DFT results

Co2TiSi2 in I4/mmm, in the unit cell of Co2HfSi2 / r2SCAN+rVV10 / N(E) within ~0.2 eV of EF 0.527 states/eV per atom
Ti5Si3Ge2 in Cm, in the unit cell of Sn5Si3Ge2 / HSE03 / N(E) within ~0.2 eV of EF 0.712 states/eV per atom
In3CdBi in P21/m / AM05 (remark: doubtful) / N(E) within ~0.2 eV of EF 0.438 states/eV per atom
TiRh in P4/mmm / rSCAN (remark: doubtful: the average over energy may be far from the value at the Fermi level itself, and can even change the other way) / N(E) within ~0.2 eV of EF 1.199 states/eV per atom
PoSe3 in Im-3m, (001) in-plane biaxial strain of +2.25%, no out-of-plane cell relaxation / DFT-HSE06 / N(E) within ~0.2 eV of EF 0.592 states/eV per atom / mean Fermi velocity ⟨vF⟩ 12.08 10⁵ m/s
LaRuPbSi in P21/m, +1% [010] uniaxial strain / mTASK / N(E) within ~0.2 eV of EF 0.329 states/eV per atom
V8Hg in I4/mmm / optB88-vdW / N(E) within ~0.2 eV of EF 1.234 states/eV per atom
Si5CSn4 in R3m, +1% biaxial strain in the (11-20) plane, other dimensions held / DFT-r2SCAN / N(E) within ~0.2 eV of EF 0.065 states/eV per atom / strain energy 2.597 meV atom⁻¹ / mean biaxial stress (tension positive) 1.788 GPa
Y2Ni4AlGe3 in P-4m2, +1.5% [100] uniaxial strain / r2SCAN+rVV10 / N(E) within ~0.2 eV of EF 0.577 states/eV per atom
YSn2 in Cmcm, +2.4% equibiaxial strain in (001) / DFT-r2SCAN / N(E) within ~0.2 eV of EF 0.452 states/eV per atom / strain energy 9.399 meV atom⁻¹ / mean biaxial stress (tension positive) 2.249 GPa
Ti2CuAl in Pmmm, at 4 GPa / DFT-PBEsol / N(E) within ~0.2 eV of EF 0.848 states/eV per atom
La3Fe2O3P2 in I4/mmm, sheared by +3% between the [100] and [001] axes / DFT-PBEsol / N(E) within ~0.2 eV of EF 0.381 states/eV per atom / strain energy 2.530 meV atom⁻¹ / τ 1.860 GPa
CaLaFe4Ge4 in P4/mmm / DFT-HSE06 (remark: doubtful: the cell isn't fully relaxed) / N(E) within ~0.2 eV of EF 0.270 states/eV per atom / spin polarisation near the Fermi level -9.12 % / largest local magnetic moment (spin contribution) 3.154 μ_B
La2VAlO6 in P4/mmm / DFT-r2SCAN / N(E) within ~0.2 eV of EF 0.149 states/eV per atom / spin polarisation near the Fermi level 100 % / largest local magnetic moment (spin contribution) 1.498 μ_B
Ir3Co4 in Immm / LDA (VWN) / N(E) within ~0.2 eV of EF 1.364 states/eV per atom / spin polarisation near the Fermi level -2.50 % / largest local magnetic moment (spin contribution) 0.967 μ_B
Al4N2AsSb in P-4m2 / DFT-HSE06 / N(E) within ~0.2 eV of EF 0.160 states/eV per atom
La3HfN2 in I4/mmm / DFT-HSE06 / N(E) within ~0.2 eV of EF 0.645 states/eV per atom
Y3Ni2MnAl3 in P-62m / DFT-PBEsol / N(E) within ~0.2 eV of EF 0.739 states/eV per atom / spin polarisation near the Fermi level 12.87 % / largest local magnetic moment (spin contribution) 2.562 μ_B
Li3In2 in R-3m, +1% biaxial strain in the (0001) plane / LAK / N(E) within ~0.2 eV of EF 0.196 states/eV per atom
TiH4 in C2/c, P = 2 GPa / r2SCAN+D3(BJ) / N(E) within ~0.2 eV of EF 0.071 states/eV per atom
PuGe3 in Pm-3m / DFT-PBEsol (remark: not the ground state; doubtful) / N(E) within ~0.2 eV of EF 1.598 states/eV per atom
VRh8 in I4/mmm / r2SCAN-L / N(E) within ~0.2 eV of EF 1.091 states/eV per atom
NpGa2 in Fd-3m / DFT (LDA) / N(E) within ~0.2 eV of EF 1.827 states/eV per atom / spin polarisation near the Fermi level 66.65 % / largest local magnetic moment (spin contribution) 3.574 μ_B; vs experimental value: NpGa2 (P6/mmm): ordered moment 2.39 μB (for Np, Mössbauer spectroscopy and magnetization)
Al5N3PAs in Imm2, +1% biaxial strain in the (010) plane / r2SCAN+D3(BJ) / N(E) within ~0.2 eV of EF 0.020 states/eV per atom
Co4PtNi in P-6m2 / DFT (LDA) / N(E) within ~0.2 eV of EF 0.817 states/eV per atom / spin polarisation near the Fermi level -58.51 % / largest local magnetic moment (spin contribution) 1.709 μ_B / magnetocrystalline anisotropy energy (positive for an easy axis) 0.065 meV atom⁻¹ / MAE per unit volume (positive for easy-axis anisotropy) 0.942 MJ/m³ / local orbital moment on the most magnetic species 0.071 μ_B
Sc2Si3 in Immm, in the unit cell of Sc2Ge3 / optPBE-vdW / N(E) within ~0.2 eV of EF 0.444 states/eV per atom
Sn2Pb3Si3 in Amm2, (001) in-plane biaxial strain of +1.5%, no out-of-plane cell relaxation / DFT-HSE06 (remark: doubtful: the k-mesh, or the interpolation on it, may be too coarse) / N(E) within ~0.2 eV of EF 0.086 states/eV per atom
Pd3Co2 in Cmmm / DFT-r2SCAN / N(E) within ~0.2 eV of EF 0.720 states/eV per atom / spin polarisation near the Fermi level -66.96 % / largest local magnetic moment (spin contribution) 2.211 μ_B
SrCuZnGe2 in I-4m2 / optB88-vdW / N(E) within ~0.2 eV of EF 0.243 states/eV per atom
La4InSbSe2 in P2/m / DFT (LDA) / N(E) within ~0.2 eV of EF 0.438 states/eV per atom
PtAu4Mg4 in I4/mmm / DFT-r2SCAN / N(E) within ~0.2 eV of EF 0.316 states/eV per atom
Ti6IrNi in Pm-3 / v2-sregTM / N(E) within ~0.2 eV of EF 1.321 states/eV per atom